Calculated properties

Task: estimate the r2SCAN result for EuGeZn (P6$_3$/mmc).
Answer: average volume per atom 22.7 Å^3/atom

Task: estimate the r2SCAN result for F$_6$Li$_2$NaRu (R3).
Answer: average volume per atom 11.3 Å^3/atom

Q: What does r2SCAN+rVV10 give for Ce$_3$Cs$_4$PuSe$_8$ (R$\bar{3}$m)?
A: The average volume per atom is 34.6 Å^3/atom.

Task: estimate the r2SCAN result for Cu$_{12}$Ga$_3$Zn (P4/mmm).
Answer: average volume per atom 12.1 Å^3/atom

Q: What does r2SCAN+U give for Cs$_2$Np$_3$O$_{12}$Pa (P$\bar{1}$)?
A: The average volume per atom is 19.5 Å^3/atom.

Task: estimate the r2SCAN result for Ti2FePd (P4/mmm).
Answer: average volume per atom 14.6 Å^3/atom

Q: What does r2SCAN give for CaAuSi (C2/m)?
A: The average volume per atom is 20.3 Å^3/atom.

Q: What does r2SCAN+rVV10 give for CsCdCmTe3 (Cmcm)?
A: The average volume per atom is 37.7 Å^3/atom.

Task: estimate the r2SCAN+U result for Li4V2F9 (P-3c1).
Answer: average volume per atom 10.0 Å^3/atom

Q: What does r2SCAN give for AsSc$_4$Se$_2$Sn (P2/m)?
A: The average volume per atom is 21.8 Å^3/atom.

Q: What does r2SCAN give for O$_5$Tl$_4$U (I4/m)?
A: The average volume per atom is 19.7 Å^3/atom.

Task: estimate the r2SCAN result for Pt3Ag7 (Amm2).
Answer: average volume per atom 16.6 Å^3/atom

Q: What does r2SCAN give for V6MnAl (Amm2)?
A: The average volume per atom is 13.2 Å^3/atom.

Task: estimate the r2SCAN result for DyPaN2Se (I4mm).
Answer: average volume per atom 18.3 Å^3/atom

Task: estimate the r2SCAN result for Ba$_2$O$_{11}$P$_2$TeZn$_2$ (P2$_1$/c).
Answer: average volume per atom 14.9 Å^3/atom

Task: estimate the r2SCAN+rVV10 result for La2PtTe (R3m).
Answer: average volume per atom 31.1 Å^3/atom

Q: What does r2SCAN give for IrRu$_2$Sc$_3$ (P$\bar{3}$m1)?
A: The average volume per atom is 16.3 Å^3/atom.

Task: estimate the r2SCAN+rVV10 result for Eu$_3$In$_2$P$_4$ (Pnnm).
Answer: average volume per atom 24.8 Å^3/atom
Measurements on it find a volume of 25.59 Å³/atom (90 K, diffraction).

Q: What does r2SCAN give for Hf$_2$Pt$_9$Ta (P4/mmm)?
A: The average volume per atom is 15.9 Å^3/atom.

Task: estimate the r2SCAN result for Sr4Sn5Ge2 (P2/m).
Answer: average volume per atom 30.5 Å^3/atom

Task: estimate the r2SCAN result for ScO (scandium monoxide) (P6$_3$/mmc).
Answer: average volume per atom 11.1 Å^3/atom

Task: estimate the r2SCAN+rVV10 result for C4H12AlF5N10 (Fdd2).
Answer: average volume per atom 8.6 Å^3/atom
Measurements on it find a volume of 8.75 Å³/atom (293 K, diffraction).

Q: What does r2SCAN give for Ni$_2$PtZn (I$\bar{4}$m2)?
A: The average volume per atom is 12.4 Å^3/atom.

Task: estimate the r2SCAN result for ScPtZn3 (P21/m).
Answer: average volume per atom 15.9 Å^3/atom

Q: What does r2SCAN+rVV10 give for C$_{16}$H$_{28}$N$_6$O$_{16}$U$_2$ (P$\bar{1}$)?
A: The average volume per atom is 9.1 Å^3/atom.

Q: What does r2SCAN give for Ba$_5$InSi$_2$ (I4/mcm)?
A: The average volume per atom is 40.8 Å^3/atom.

Q: What does r2SCAN+rVV10 give for CaB3O3(OH)5·H2O (P-1)?
A: The average volume per atom is 8.4 Å^3/atom.
Experiment gives CaB3O3(OH)5·H2O (P-1) a volume of 8.74 Å³/atom (diffraction).

Task: estimate the r2SCAN+rVV10 result for Cl$_6$PuRb$_2$Tl (P2$_1$/c).
Answer: average volume per atom 33.1 Å^3/atom

Task: estimate the r2SCAN result for ErPdGa2 (Cmcm).
Answer: average volume per atom 17.9 Å^3/atom

Task: estimate the r2SCAN+rVV10 result for Sr3ThS7 (Imm2).
Answer: average volume per atom 25.6 Å^3/atom

Q: What does r2SCAN give for CuMgSi$_2$Sr (I$\bar{4}$m2)?
A: The average volume per atom is 19.6 Å^3/atom.

Q: What does r2SCAN give for Mn$_4$P$_2$Zr (P4$_2$/mnm)?
A: The average volume per atom is 13.2 Å^3/atom.